Calculated properties

| Crystal | Symmetry | System | Theory | Remark | Result | measured |
|---|---|---|---|---|---|---|
| YAl3O6 | R3 | on the lattice of InAl3O6 | GGA-PBE | - | theoretical minimum vertical band gap 5.226 eV | - |
| Ta2O5 | Pmmn | +1.5% biaxial strain in the (001) plane | LDA | doubtful: it includes the strain energy of another functional's geometry | total energy per atom referenced to zero strain 15.85 meV per atom | - |
| Ti$_2$CN | R-3m, No. 166 | +4.5% [1-100] uniaxial strain | GGA-PBE | - | density of states within about 0.2 eV of the Fermi energy 0.346 states/eV per atom; mean carrier speed at the Fermi energy 5.752 10⁵ m/s; total energy per atom referenced to zero strain 25.89 meV per atom; uniaxial normal stress (compression negative) 18.62 GPa | - |
| Zr$_2$Al | I4/mcm, No. 140 | +1% (001) biaxial strain | MS2 | - | density of states within about 0.2 eV of the Fermi energy 1.109 states/eV per atom | - |
| In2Al2BAs5 | Cm | -3% biaxial strain in the (001) plane | GGA-PBEsol | - | distance from As to its farthest first-shell neighbor 2.618 Å; ε$_⊥$ (normal to the (001) plane) 2.656 % | - |
| ZrTi3O8 | P2 | +0.8% uniaxial strain along [001] | rigid-ion Morse (force field) | - | average volume per atom 11.0 A^3/atom | - |
| NbAs$_2$ (niobium diarsenide) | I4/mmm, No. 139 | - | GGA-PBE | - | wavenumber of the lowest-lying optical phonon at the Brillouin zone centre (negative if imaginary) 159.4 cm⁻¹ | - |
| InTe (indium monotelluride) | R3m, No. 160 | +2.4% (0001) biaxial strain, out-of-plane dimension fixed | PBE+D3(BJ) | - | mean in-plane stress (negative in compression) 1.512 GPa | - |
| CuMnO2 | P-1 | - | GGA-PBE | - | average volume per atom 11.8 A^3/atom | CuMnO2 (C2/m): volume 11.38 Å³/atom (diffraction) |
| A15 Ti$_3$Ir | Pm-3n, No. 223 | -1.6% [111] uniaxial strain | PET-MAD-S 1.6 (machine-learned potential) | - | average volume per atom 15.6 A^3/atom | unstrained Ti3Ir (Pm-3n): volume 15.71 Å³/atom (diffraction) |
| ordered Cd$_{0.5}$Zn$_{0.5}$S | P-4m2, No. 115 | -1% (110) biaxial strain | HSE06@PBE | - | theoretical minimum vertical band gap 2.339 eV | - |
| Heusler TiAlRu$_2$ | - | - | MACE-MPA-0 (machine-learned potential) | - | average volume per atom 14.3 A^3/atom | - |
| LaScSi2O7 | C2 | - | SCAN | - | theoretical energy band gap 5.25 eV | - |
| Sr$_2$SbNbO$_6$ | I4/m, No. 87 | - | AM05 | - | directional harmonic mean hole mass ⟨1/m$_h$*⟩⁻¹ 0.313 m_e | - |
| tetragonal perovskite SRO | I4/mcm, No. 140 | - | SevenNet-l3i5 (machine-learned potential) | - | average volume per atom 12.6 A^3/atom | SrRuO3 (Pnma): volume 12.08 Å³/atom (diffraction) |
| GeSnO4 | P-4m2 | - | GW (G0W0 from PBE) | - | theoretical energy band gap 1.61 eV | - |